trigonal C2SiTi [P3m1] ((11-20) biaxial strain, ε = +1.6%) was studied in MACE-MPA-0 (machine-learned potential) (remark: without LO-TO splitting), where its highest phonon wavenumber at q = 0 (without LO–TO splitting) equals 633 cm^-1. Within LDA, wurtzite BP (at 10 GPa) (remark: without LO-TO splitting) is found to have a highest phonon wavenumber at q = 0 (without LO–TO splitting) of 860 cm^-1. Experiment gives BP (zinc blende, F-43m) at ambient pressure a highest zone-centre phonon of 794 cm⁻¹ (300 K, Raman scattering). L10 IrV [P4/mmm] ((001) biaxial strain, ε = -0.75%) was studied in PET-OMat-S (machine-learned potential) (remark: without LO-TO splitting), where its highest phonon wavenumber at q = 0 (without LO–TO splitting) equals 235 cm^-1. antifluorite Mg2Ge [Fm-3m] (on the lattice of Mg2Si) was studied in MACE-MPA-0 (machine-learned potential) (remark: without LO-TO splitting), where its highest phonon wavenumber at q = 0 (without LO–TO splitting) equals 239 cm^-1.